{"compound": "NaLiNb2O6", "space_group": "R3", "system": "-1.5% uniaxial strain along [0001]", "method": "LDA", "remark": "doubtful", "effective mass of electrons [mₑ]": 1.38}
{"compound": "Br5IK2PbSn", "space_group": "Pmmm", "method": "vdW-DF-C09", "calculated bandgap [eV]": 0.64}
{"compound": "SSe6Zn7", "space_group": "Imm2", "method": "Stillinger-Weber (force field)", "lowest optical phonon frequency at Γ (imaginary shown as negative) [1/cm]": 49.35}
{"compound": "Al2CoCu", "space_group": "P4/mmm", "method": "PET-OMat-S (machine-learned potential)", "bulk modulus B0 [GPa]": 140}
{"compound": "CdZn2SeTe2", "space_group": "Cm", "method": "r²SCAN", "mean atomic volume [Å³ per atom]": 28.5}
{"compound": "simple cubic Sb", "system": "pressurized to 1.5 GPa", "measured": "Sb (Pm-3m) at ambient pressure: volume = 31.55 Å³/atom (diffraction)", "method": "rSCAN", "remark": "doubtful: the k-mesh, or the interpolation on it, may be too coarse", "mean atomic volume [Å³ per atom]": 28.9}
{"compound": "AlB2-type B2Zr", "space_group": "P6/mmm", "system": "under uniaxial strain of +1.2% in the [11-20] direction", "measured": "unstrained B2Zr (P6/mmm): volume = 10.18 Å³/atom (diffraction)", "method": "PET-OMat-S (machine-learned potential)", "mean atomic volume [Å³ per atom]": 10.4}
{"compound": "montroydite (HgO)", "measured": "band gap = 1.9 eV (powder)", "method": "PBE+D3(BJ)", "calculated bandgap [eV]": 1.10}
{"compound": "Mg2O3Zn", "space_group": "P-6m2", "system": "under biaxial strain of +0.5% in the (0001) plane", "method": "PET-OMAD-S (machine-learned potential)", "mean atomic volume [Å³ per atom]": 11.2}
{"compound": "Al2CoPt", "space_group": "P4/mmm", "method": "MS2", "remark": "doubtful: it includes the strain energy of another functional's geometry", "ΔEf [eV atom⁻¹]": -0.79}
{"compound": "Al2Cu3Ni3", "space_group": "R-3m", "method": "LDA (VWN)", "DOS within ~0.2 eV of EF [states/eV per atom]": 0.494}
{"compound": "CdInAlO4", "space_group": "Imma", "system": "+4.5% biaxial strain in the (001) plane", "method": "LDA", "effective mass of electrons [mₑ]": 0.19}